DFT results

r2SCAN meta-GGA run on Ir2AgMn9N3 (P-3m1) (remark: doubtful: it includes the strain energy of another functional's geometry) finished: formation enthalpy = -0.39 eV/atom
DFT-LDA run on PtCoGeSi (Pm) (remark: doubtful: it includes the strain energy of another functional's geometry) finished: formation enthalpy = -0.52 eV/atom
DFT (PBEsol) run on HfTiRuN3 (P3m1), neutral Ti vacancy, 24-atom cell finished: average nearest-neighbor outward relaxation at the defect site = 0.065 Å, displacement d_max of the most displaced host atom = 0.179 Å
DFT (PBEsol) run on NiCo2Ir, (100) surface slab, approximately 10 Å in thickness, {100}-oriented in the parent tetragonal frame, platinum in place of the outermost cobalt finished: DOS near EF (about ±0.2 eV) = 1.390 states/eV per atom, degree of spin polarisation around EF = -32.43 %, largest atomic spin magnetic moment = 1.838 Bohr magnetons
DFT (PBE) run on (001) ZrHf2CN2 surface (I4/mmm), 6.9 Å thin film finished: average nearest-neighbor distance = 2.244 Å, distance between the top and bottom atomic planes of the slab = 4.770 Å, minimum interatomic distance = 2.189 Å
DFT (PBEsol) run on (100) CuNi surface (C2/m), 8.1 Å thin film finished: workfunction = 5.16 eV
LAK run on BN (Fmm2), sheet, 1 layer finished: electron affinity (EA) = 0.99 eV [experimental value: BN (cubic, F-43m): electron affinity -0.3 eV]
DFT (PBE) run on 2H-AlAuO2 (P6_3/mmc) finished: V/N = 11.6 Å³/atom
HSE06 hybrid DFT run on (11-20) SnGe2SeTe2 surface (P3m1), 4.2 Å thin film finished: calculated bandgap energy = 1.29 eV
PBE+D3 run on GeSiCSn (R3m), P(C) center, site fraction 1/7 (remark: doubtful) finished: DOS near EF (about ±0.4 eV) = 0.139 states/eV per atom
MACE-MPA-0 (machine-learned potential) run on Ga3InPAs2Sb (Pm) finished: longitudinal acoustic velocity (polycrystalline average) = 4.163 km/s, vt (polycrystal) = 2.264 km/s, Debye temperature from elastic wave velocities = 253.9 K
DFT (PBEsol) run on Mo3Ta (Fm-3m) finished: V/N = 15.8 Å³/atom
DFT (PBEsol) run on PtZrSn2S8, two-dimensional (2D) nanosheet (remark: doubtful) finished: me* = 0.40 m₀
revPBE run on ordered Mg0.25Zn0.75O (P3m1), Cl(O) center (site 1 of 4), site fraction 1/16 (remark: doubtful: it includes the strain energy of another functional's geometry) finished: substitution energy = 2.33 eV
WC run on WO3 (P4/mmm), neutral Vac(O) center (site 2 of 2), (001)-oriented, in-plane biaxial strain of +2%, supercell size 32 atoms (remark: doubtful) finished: net spin magnetisation per cell = 0.166 Bohr magnetons, largest atomic spin magnetic moment = 0.037 Bohr magnetons
DFT (PBEsol) run on Ag2Sr (Imma), Zr(Sr) center, site fraction 1/8 finished: substitution energy = 1.99 eV
revPBE run on MnLiO2 (P2/c), Sn(Mn) center, site fraction 1/8 (remark: doubtful: it includes the strain energy of another functional's geometry) finished: substitution energy = 2.66 eV
DFT (PBEsol) run on Ba2ZrSnO6 (P4/mmm) finished: a-axis lattice constant = 5.854 Å, c = 4.170 Å
DFT (PBE) run on TiHf3CN3 (P4mm) finished: DOS near EF (about ±0.2 eV) = 0.326 states/eV per atom, isotropic shear modulus μ (Hill approximation) = 172.3 GPa, Young's modulus E in the Hill approximation = 421.6 GPa, elastic constant C11 = 478.7 GPa, elastic constant C12 = 182.0 GPa, elastic constant C13 = 108.0 GPa
DFT (PBE) run on Ni3Sn4 (C2/m), (001) surface, 5.1 Å film finished: specific surface energy = 0.80 J m-2
DFT (PBEsol) run on TaY3O7 (Cmcm) (remark: doubtful: it includes the strain energy of another functional's geometry) finished: formation enthalpy = -3.49 eV/atom
PET-OMat-S (machine-learned potential) run on D023-ZrGa3 (I4/mmm), (100) surface, 10.0 Å film finished: specific surface energy = 1.22 J m-2
DFT-LDA run on (111) Nb surface, 6.6 Å thin film finished: DOS near EF (about ±0.2 eV) = 0.971 states/eV per atom
DFT-LDA run on (110) TiHfGe2Si2 surface (F222), 4.4 Å thin film finished: calculated bandgap energy = 0.00 eV
MACE-MPA-0 (machine-learned potential) run on half-Heusler TaFeSb (F-43m), (110) surface, 10.5 Å film finished: specific surface energy = 1.62 J m-2
DFT (PBE) run on (11-20) NiHI surface (P6_3/mmc), 6.6 Å thin film (remark: doubtful) finished: DOS near EF (about ±0.2 eV) = 0.442 states/eV per atom
r2SCAN meta-GGA run on Ga8Ca3 (Immm), Zn(Ga) center (site 2 of 4), doped with 12.5% zinc finished: DOS near EF (about ±0.4 eV) = 0.314 states/eV per atom
DFT (PBE) run on (110) TiN surface, 7.4 Å thin film (remark: doubtful: it includes the strain energy of another functional's geometry) finished: specific surface energy = 2.72 J m-2
DFT (PBEsol) run on (001) WCoP surface (Pnma), 6.7 Å thin film finished: specific surface energy = 2.85 J m-2
MACE-MPA-0 (machine-learned potential) run on (11-20) BiPd2Sb surface (P-6m2), 4.2 Å thin film finished: specific surface energy = 0.56 J m-2
DFT (PBE) run on Mg2GeO4 (P-3m1), neutral Li(i) center, periodic cell with 28 atoms finished: displacement d_max of the most displaced host atom = 0.236 Å
MACE-MPA-0 (machine-learned potential) run on CaF2-type CoSi2 finished: V/N = 13.0 Å³/atom [experimental value: volume 12.87 Å³/atom (diffraction)]